euclase (BeAlSiO4(OH)); BLYP; V/N 9.1 A^3/atom; vs expt.: volume 8.67 Å³/atom (diffraction)